Computed values

According to HSE06@PBE, tetragonal barium indium tantalate (space group #123) ((110) in-plane biaxial strain of -0.5%) has a calculated minimum direct energy gap of 3.829 eV. At the HSE06 level, Cu2InGaO4 (space group P-3m1) shows a calculated minimum direct energy gap of 2.772 eV. At the PBEsol level, orthorhombic Mg2 O3 Zn1 (space group #71) shows a calculated minimum direct energy gap of 3.233 eV. At the PBE level, rhombohedral lithium hydroxide (space group #160) (-3% [0001] uniaxial strain) shows a calculated minimum direct energy gap of 4.688 eV. At the HSE06@PBE level, monoclinic Al1 Hg1 In1 O2 Se2 (space group #5) shows a calculated minimum direct energy gap of 2.033 eV. At the GW (G0W0 from PBE) level, rock-salt magnesium sulfide shows a calculated minimum direct energy gap of 5.055 eV. At the WC level, monoclinic ordered Hf0.25Zr0.5Ti0.25O2 (space group #8) shows a calculated minimum direct energy gap of 3.050 eV. At the r2SCAN+D3(BJ) level, defect chalcopyrite cadmium gallium telluride ((001) in-plane biaxial strain of +2.4%) shows a calculated minimum direct energy gap of 1.597 eV. According to PBEsol0, orthorhombic calcium bromide (space group #58) (constrained to the CaCl2 lattice) has a calculated minimum direct energy gap of 6.265 eV. When Zn0.8Mg0.2O (alloy, Fm-3m) is measured, the smallest direct gap is 4.73 eV (film, abstract says band gap). At the LDA level, MgZn4O5 (space group Cm) (-3.6% biaxial strain in the (100) plane) shows a calculated minimum direct energy gap of 1.153 eV. At the HSE06@PBE level, rhombohedral B1 Ga1 P2 (space group #160) shows a calculated minimum direct energy gap of 2.001 eV. At the GLLB-SC level, orthorhombic ordered Mg0.5Zn0.25Hg0.25S0.25Te0.75 (space group #25) shows a calculated minimum direct energy gap of 1.442 eV. At the HSE06@PBE level, rhombohedral Ge1 Hf1 O6 Zn2 (space group #148) (constrained to the Zn2HfSnO6 lattice) shows a calculated minimum direct energy gap of 4.151 eV. Experimentally, In0.5Ga1.5O3 (alloy, monoclinic beta-Ga2O3 type (dominant), C2/m) has a band gap of 4.55 eV (film). According to HSE06@PBE, monoclinic ordered In0.5Ga1.5O3 (space group #8) has a calculated minimum direct energy gap of 3.635 eV. According to LDA, trigonal C6 Hf1 Si5 (space group #156) has a calculated minimum direct energy gap of 1.081 eV. At the GW (G0W0 from LDA) level, rhombohedral K1 Nb1 S3 (space group #160) shows a calculated minimum direct energy gap of 2.563 eV. When unstrained TiO2 (anatase, I41/amd) is measured, the smallest direct gap is 3.5 eV. According to optB88-vdW, TiO2(B) (space group C2/m) (+2.4% biaxial strain in the (010) plane) has a calculated minimum direct energy gap of 2.898 eV. In the lab, unstrained ZnO (P63mc) shows a band gap of 3.35 eV (300 K). At the HSE06@PBE level, wurtzite zinc oxide (constrained to the MgO lattice) shows a calculated minimum direct energy gap of 2.620 eV. At the PBEsol level, orthorhombic O9 Sr3 Ti2 Zr1 (space group #65) ((001) in-plane biaxial strain of -2.25%) shows a calculated minimum direct energy gap of 2.430 eV. At the HSE06@PBE level, monoclinic ordered Ge0.75Si0.25O2 (space group #10) ((010) biaxial strain, ε_∥ = +2.4%, ε_⊥ = 0) shows a calculated minimum direct energy gap of 3.473 eV. At the HSE06@PBE level, rhombohedral Cd1 F4 Sn1 (space group #166) shows a calculated minimum direct energy gap of 4.574 eV. At the WC level, tetragonal Al1 Lu2 O6 Sc1 (space group #123) shows a calculated minimum direct energy gap of 2.583 eV. Experimentally, CuAlS2 (I-42d) has a band gap of 3.49 eV (chalcopyrite, 300 K, direct, electroreflectance). At the GLLB-SC level, chalcopyrite CuAlS2 (space group I-42d) shows a calculated minimum direct energy gap of 3.662 eV. At the PBE0@PBE level, trigonal Cd1 Hg1 S3 Zn1 (space group #156) ((0001) biaxial strain, ε_∥ = +2%, ε_⊥ = 0) shows a calculated minimum direct energy gap of 2.008 eV. According to r²SCAN, trigonal ordered Ge0.25Si0.75 (space group #156) has a calculated minimum direct energy gap of 1.224 eV. At the LDA level, Mg6CdZnSe8 (space group Cmmm) (+1% biaxial strain in the (100) plane) (remark: doubtful: the gap is so narrow that the bands may be crossed or inverted) shows a calculated minimum direct energy gap of 0.099 eV. According to HSE06@PBE, InGaPAs (space group P3m1) has a calculated minimum direct energy gap of 0.741 eV. At the PBE0 level, trigonal Cd1 S3 Zn2 (space group #156) ((0001) in-plane biaxial strain of +1.2%) shows a calculated minimum direct energy gap of 3.114 eV. According to HSE06@PBE, pyrite-type CdS2 has a calculated minimum direct energy gap of 2.252 eV. At the PBE0@PBE level, orthorhombic ordered Hf0.75Zr0.25O2 (space group #38) ((100) in-plane biaxial strain of -0.8%) shows a calculated minimum direct energy gap of 7.188 eV. At the SCAN level, In5BN6 (space group P3m1) (remark: doubtful: the gap is so narrow that the bands may be crossed or inverted) shows a calculated minimum direct energy gap of 0.041 eV. At the HSE06 level, orthorhombic ordered PbZr0.5Ti0.5O3 (space group #38) shows a calculated minimum direct energy gap of 3.329 eV.